Computed values

Task: estimate the DFT-PBEsol result for TiMoN2 (P-6m2) (at 4 GPa).
Answer: density of states within about 0.2 eV of the Fermi level 0.567 states/eV per atom and mean Fermi velocity 2.730 10⁵ m/s

Q: What does DFT-PBEsol give for a sheet of SnSe (on the lattice of GeSe) (remark: without LO-TO splitting)?
A: The highest zone-center phonon is 190 cm-1.

Task: estimate the DFT-PBE result for magnesium mercury zinc sulfide (MgHg3Zn2S6) (No. 156) (-1.5% uniaxial strain along [0001]).
Answer: mean transverse strain 0.479 %

Task: estimate the GW (G0W0@PBE) result for tetragonal hafnium dioxide (+0.8% uniaxial strain along [100]).
Answer: calculated band gap 6.11 eV
In the lab, unstrained HfO2 (phase not stated) shows a band gap of 5.9 eV.

Q: What does DFT-PBE give for ruthenium cobalt nickel silicide (RuCoNi2Si8) (No. 8)?
A: The shortest distance from Si to its first shell of neighbours is 2.313 Å and the longest distance from Si to its first shell of neighbours is 2.970 Å.

Q: What does PET-OMAD-S (machine-learned potential) give for beta-tridymite SiO2 (P63/mmc) (+1.2% uniaxial strain along [11-20])?
A: The energy relative to the unstrained cell is 1.095 meV/atom and the uniaxial stress, positive in tension is 1.707 GPa.

Q: What does DFT-r2SCAN give for Ca3SiSe (No. 74) (-3% biaxial strain in the (001) plane, other dimensions held)?
A: The electron effective mass is 0.57 m_e.

Task: estimate the TPSS result for Li5ZrNAs2 (P4/mmm).
Answer: formation energy -0.80 eV/atom

Task: estimate the DFT-PBEsol result for ordered SrHf0.5Zr0.5O3 (No. 123) (at 5 GPa).
Answer: volume 13.6 Å³/atom

Q: What does DFT-r2SCAN give for Hf4CN3 (Pm-3m)?
A: The Poisson's ratio (Hill average) is 0.231, the longitudinal speed of sound in a polycrystal is 6.245 km/s, the transverse speed of sound in a polycrystal is 3.693 km/s and the elastic Debye temperature is 536.5 K.

Q: What does DFT-r2SCAN give for rhombohedral germanium monotelluride?
A: The energy relative to the rocksalt structure is -33.66 meV/atom.

Q: What does DFT (LDA) give for CoSbO4 (I-4m2) (-0.8% biaxial strain in the (100) plane) (remark: doubtful)?
A: The largest spin moment on one atom is 0.541 μB.

Q: What does DFT-PBEsol give for PtNi4Al5 (P4/mmm)?
A: The volume is 12.3 Å³/atom.

Task: estimate the SevenNet-0 (machine-learned potential) result for Ag3BSe3 (R-3c) (remark: doubtful: it relaxed to a cell whose proportions differ from the given one's by over 8%; without LO-TO splitting).
Answer: highest zone-center phonon 657 cm-1

Q: What does DFT-r2SCAN give for the Y-Au compound Y3Au4 (No. 148)?
A: The density is 11.20 g/cm³, the mean distance to the nearest neighbour is 2.901 Å, the lattice constant a is 13.42 Å, the lattice constant c is 6.016 Å and the mean distance from the Au site to its first shell of neighbours is 3.155 Å.
In experiments on Y3Au4 (R-3), a = 13.366, c = 5.964 Å (296 K, X-ray diffraction).

Q: What does DFT-r2SCAN give for VTaO4 (P-4m2)?
A: The volume is 10.0 Å³/atom.

Q: What does PBE+D3(BJ) give for ordered Ga0.5Al0.5As (No. 156)?
A: The volume is 22.8 Å³/atom.

Q: What does DFT-PBE give for yttrium gallium nitride (YGaN2) (No. 115)?
A: The calculated smallest direct gap is 1.817 eV.

Task: estimate the DFT-PBEsol result for a 2D slab of In5SbSe9.
Answer: calculated smallest direct gap 0.927 eV

Q: What does DFT-PBEsol give for a 2D slab of germanium monophosphide?
A: The ionization potential is 5.72 eV.

Task: estimate the DFT-PBE result for potassium lithium telluride (KLiTe) (No. 129) (+1% biaxial strain in the (001) plane).
Answer: lattice constant a 4.892 Å, lattice constant c 7.694 Å, density 3.132 g/cm³, mean distance to the nearest neighbour 3.102 Å, shortest distance from K to its first shell of neighbours 3.545 Å and longest distance from K to its first shell of neighbours 3.614 Å
When unstrained KLiTe (P4/nmm) is measured, a = 4.839 Å (Guinier X-ray powder diffraction).

Task: estimate the DFT-PBEsol result for magnesium cobalt nickel carbide (Mg2Co3Ni3C2) (No. 115).
Answer: formation energy -0.15 eV/atom

Q: What does SCAN give for ordered Cd0.2Zn0.8S (No. 160) (remark: doubtful: it includes the strain energy of another functional's geometry)?
A: The formation energy is -0.90 eV/atom.

Q: What does LDA (VWN) give for TiSSe (P3m1)?
A: The density of states within about 0.2 eV of the Fermi level is 0.271 states/eV per atom and the mean Fermi velocity is 3.704 10⁵ m/s.

Task: estimate the MACE-MPA-0 (machine-learned potential) result for Cd8S5Se3 (P3m1).
Answer: formation energy -0.63 eV/atom

Task: estimate the DFT-PBEsol result for yttrium scandium aluminum nitride (YSc2AlN4) (No. 67).
Answer: formation energy -1.66 eV/atom

Q: What does r2SCANh give for ordered WS0.75Se1.25 (No. 6) (+2.4% shear strain between [010] and [001])?
A: The calculated band gap is 1.39 eV.

Q: What does LAK give for potassium copper manganese fluoride (K2CuMnF6) (No. 225)?
A: The magnetic moment is 0.40 μB/atom.

Task: estimate the DFT-PBEsol result for Zr6FeTeS (P-6).
Answer: volume 19.1 Å³/atom

Task: estimate the DFT-PBEsol result for the Au-Cu-Sn-Bi compound AuCuSnBi (No. 156).
Answer: density of states within about 0.2 eV of the Fermi level 0.439 states/eV per atom

Q: What does vdW-DF-C09 give for the Mn-Fe-Pd-Ni compound MnFe2Pd3Ni6 (No. 25)?
A: The magnetic moment is 1.18 μB/atom.

Task: estimate the optB88-vdW result for L12 MgAg3 (remark: without LO-TO splitting).
Answer: highest zone-center phonon 208 cm-1